As measured, Er1 Ir2 Si2 (I4/mmm) has an ordered moment of 8.76 μB (for Er, neutron diffraction and Mössbauer study). At the r2SCAN meta-GGA level, Er1 Ir2 Si2 [I4/mmm] shows a spin polarisation near the Fermi level of -55.08 % and a largest spin moment on one atom of 2.841 μB.
According to r²SCAN+rVV10, H_i⁰ in Ge1 Ni8 [I4/mmm] (27-atom supercell) (remark: doubtful: the average over energy may be far from the value at the Fermi level itself, and can even change the other way) has a spin polarisation near the Fermi level of -57.64 %.
At the r2SCAN meta-GGA level, Co1 Mn1 Ni3 Pd3 [P4mm] shows a spin polarisation near the Fermi level of -58.29 % and a largest spin moment on one atom of 3.862 μB.
According to r2SCAN meta-GGA, L12 TbTl3(111) (5.4 Å thick) (remark: not the ground state) has a spin polarisation near the Fermi level of -49.16 % and a largest spin moment on one atom of 5.821 μB.